Computed values

Q: What does PET-OMat-S (machine-learned potential) give for NiAs-type MnSe (P6$_3$/mmc) (-1% biaxial strain in the (0001) plane) (remark: without LO-TO splitting)?
A: The top zone-centre optical mode is 183 cm^-1.

Task: estimate the PBE result for Al$_2$GaLuO$_6$ (R3) (remark: without LO-TO splitting).
Answer: top zone-centre optical mode 671 cm^-1

Task: estimate the PET-OMat-S (machine-learned potential) result for Na$_2$O (Pn-3m) (at 2 GPa) (remark: without LO-TO splitting).
Answer: top zone-centre optical mode 470 cm^-1

Q: What does PBEsol give for Li2CuCl3 (P-3m1) (remark: without LO-TO splitting)?
A: The top zone-centre optical mode is 392 cm^-1.

Task: estimate the revPBE+D3(BJ) result for ordered In$_{0.5}$Al$_{0.5}$P$_{0.5}$Sb$_{0.5}$ (Pmm2) (+2% biaxial strain in the (001) plane) (remark: without LO-TO splitting).
Answer: top zone-centre optical mode 371 cm^-1

Q: What does LDA give for cubic perovskite SrNbO3 (Pm-3m) (-0.5% uniaxial strain along [110]) (remark: without LO-TO splitting)?
A: The top zone-centre optical mode is 668 cm^-1.

Q: What does SevenNet-l3i5 (machine-learned potential) give for GeC (Pnnm) (on the lattice of SiC) (remark: without LO-TO splitting)?
A: The top zone-centre optical mode is 1079 cm^-1.

Task: estimate the PBE result for InCuSe$_2$ (P6$_3$/mmc) (remark: without LO-TO splitting).
Answer: top zone-centre optical mode 310 cm^-1
When InCuSe2 (I-42d) is measured, the highest zone-centre phonon is 212 cm⁻¹ (unpolarised far-infrared reflectivity).

Task: estimate the r2SCAN result for ordered Al$_{0.25}$Ga$_{0.75}$Sb$_{0.25}$P$_{0.75}$ (R3m) (remark: without LO-TO splitting).
Answer: top zone-centre optical mode 406 cm^-1

Q: What does PBEsol give for TaSiGe$_2$ (P-4m2) (remark: without LO-TO splitting)?
A: The top zone-centre optical mode is 326 cm^-1.

Q: What does PBE give for GeSi$_2$O$_6$ (C2) (+1% uniaxial strain along [001]) (remark: without LO-TO splitting)?
A: The top zone-centre optical mode is 1085 cm^-1.

Q: What does PET-MAD-S 1.6 (machine-learned potential) give for hcp Ti (+0.8% biaxial strain in the (0001) plane) (remark: without LO-TO splitting)?
A: The top zone-centre optical mode is 193 cm^-1.

Task: estimate the PET-MAD-S 1.6 (machine-learned potential) result for B$_2$NP (R3m) (remark: without LO-TO splitting).
Answer: top zone-centre optical mode 1008 cm^-1

Q: What does MACE-MPA-0 (machine-learned potential) give for ordered BaHf$_{0.25}$Zr$_{0.75}$O$_3$ (Im-3m) (remark: without LO-TO splitting)?
A: The top zone-centre optical mode is 728 cm^-1.

Q: What does PBE give for an ultrathin sheet of ordered W$_{0.5}$Mo$_{0.5}$SSe (+1.6% biaxial strain in its plane) (remark: without LO-TO splitting)?
A: The top zone-centre optical mode is 413 cm^-1.

Task: estimate the PBE+D3(BJ) result for HfSSe (P3m1) (remark: without LO-TO splitting).
Answer: top zone-centre optical mode 304 cm^-1